| Compound | Symmetry | Case | Functional | Remark | Result | experimental value |
|---|---|---|---|---|---|---|
| Hf2ZrTi5N4 | Amm2 | - | PBEsol | - | computed energy band gap 0.00 eV | - |
| TiBiRu2O6 | R3 | - | PBE | doubtful | DOS near E_F (about ±0.4 eV) 0.411 states/eV per atom; spin polarization near the Fermi level -42.61 % | - |
| R-niobium pentoxide | - | (110) face, 11.0 Å film | LAK | - | computed E_g^dir 2.938 eV | bulk Nb2O5 (orthorhombic, Pbam): band gap = 3.5 eV |
| HfZrGe2Si2N8 | Pm | - | PBE | - | mass density 5.146 g/cc; average nearest-neighbor distance 1.830 angstrom; lattice constant a 8.219 angstrom; lattice parameter b 3.147 angstrom; lattice parameter c 8.255 angstrom; conventional-cell β 118.2 degrees | - |
| Ba2ZnBiSb | Ima2 | - | LDA (VWN) | doubtful: the gap is so narrow that the bands may be inverted | electron effective mass m* 0.61 mₑ | - |
| Mo3Re | P4/mmm | neutral vacancy on the Mo sublattice (next to 8 Mo), 32-atom cell | r2SCAN | - | DOS near E_F (about ±0.4 eV) 0.767 states/eV per atom | - |
| InSb | - | (110) film, about 12 Å thick | PBE | - | E_vac − E_VBM 4.51 eV | - |
| PdNi | P-6m2 | (11-20) face, 5.3 Å film | EAM (force field) | - | γ_surf 1.74 J m-2 | - |
| TaNb3V2C6 | C2/m | (100) face, 9.2 Å film | vdW-DF-C09 | doubtful: it includes the strain energy of another functional's geometry | γ_surf 3.54 J m-2 | - |
| SiGeC14 | Imm2 | - | PW91 | doubtful: it includes the strain energy of another functional's geometry | formation energy from the elements 0.54 eV per atom | - |
| MgCdS2 | P4/mmm | (110) face, 13.3 Å film | PBE | - | electron affinity (EA) 4.54 eV | - |
| Cs3TlPb4Br12 | Pm | - | PBE | doubtful | harmonic mean of the directional hole effective masses 3.102 mₑ | - |
| MgHgZnS3 | P3m1 | (11-20) face, 7.9 Å film | PBEsol | - | γ_surf 0.39 J m-2 | - |
| GeSi3 | P-4m2 | neutral vacancy on the Ge sublattice, 64-atom cell, Si-rich | PET-OMat-S (machine-learned potential) | - | ΔE_f 3.43 eV | - |
| HfZrMn4 | P63mc | - | PBE | - | DOS near E_F (about ±0.4 eV) 1.228 states/eV per atom; spin polarization near the Fermi level 15.45 %; max. atomic spin moment m_s 0.976 Bohr magnetons | - |
| NiIn4 | Ccce | (110) face, 8.2 Å film | PBE | doubtful | DOS near E_F (about ±0.2 eV) 0.523 states/eV per atom | - |
| Cd4ZnSeS4 | Cm | - | PW91 | - | electron effective mass m* 0.11 mₑ | - |
| La2TeI2 | R-3m | free-standing 2D crystal, 1 layer | revPBE+D3(BJ) | - | computed energy band gap 0.00 eV | - |
| rock-salt calcium selenide | - | P at the Se position, 1 in 16 | LDA | doubtful: the moment doesn't fit the electron count, so bands are partly filled on this k-mesh | total spin moment per cell 0.778 Bohr magnetons; max. atomic spin moment m_s 0.364 Bohr magnetons | - |
| orthorhombic MgGeN2 | Pna21 | - | HSE06@PBE | - | computed E_g^dir 4.093 eV | MgGeN2 (Pna21): band gap = 4.28 eV (film, optical transmittance) |
| rock-salt neodymium monoxide | - | - | PBE | - | V/N 16.0 Å³/atom | - |
| HfNb3N4 | Imm2 | - | PBEsol | - | lattice constant a 2.990 angstrom; lattice parameter b 10.97 angstrom; lattice parameter c 5.186 angstrom | - |
| GaP (gallium phosphide) | P3m1 | under +0.75% of biaxial strain in the (0001) plane | HSE06 | - | computed largest spacing between adjacent energy levels near the Fermi level 2.062 eV; computed energy separation between the highest filled and lowest empty states 2.062 eV | unstrained GaP (cubic, F-43m): band gap = 2.26 eV (300 K) |
| TiNbAlC | P-6m2 | (11-20) face, 4.6 Å film | r2SCAN | - | work function Φ 3.73 eV | - |
| Sc3InAlN5 | I4mm | (110) face, 4.4 Å film | RPBE | - | computed energy band gap 0.88 eV | - |
| Ruddlesden–Popper LiLaTiO4 | - | (100) face, 3.8 Å film | PBE | - | average nearest-neighbor distance 1.985 angstrom; slab thickness d between the centres of the outermost atoms 4.073 angstrom; shortest interatomic distance 1.767 angstrom | - |
| Zr2TiSi3O12 | P2 | - | HSE06 | - | computed energy band gap 5.94 eV | - |
| Si5C2Ge3 | Cm | Al at the Si position (site 3 of 5), 1 in 15 | r2SCAN | - | DOS near E_F (about ±0.4 eV) 0.131 states/eV per atom | - |
| ZrTiNbN3 | Imm2 | (010) face, 6.6 Å film | WC | - | work function Φ 2.56 eV | - |
| alpha-Sr2VO4 | I4/mmm | (001) surface, 12.8 Å film | revPBE | - | γ_surf 0.61 J m-2 | - |
| GeSiO4 | C2221 | neutral Si vacancy, 24-atom cell | mBJ | - | total spin moment per cell 4 Bohr magnetons; max. atomic spin moment m_s 0.950 Bohr magnetons | - |
| TaCo2Ag | Fm-3m | (110) face, 6.4 Å film | PBE | - | average nearest-neighbor distance 2.535 angstrom; slab thickness d between the centres of the outermost atoms 4.986 angstrom; shortest interatomic distance 2.500 angstrom | - |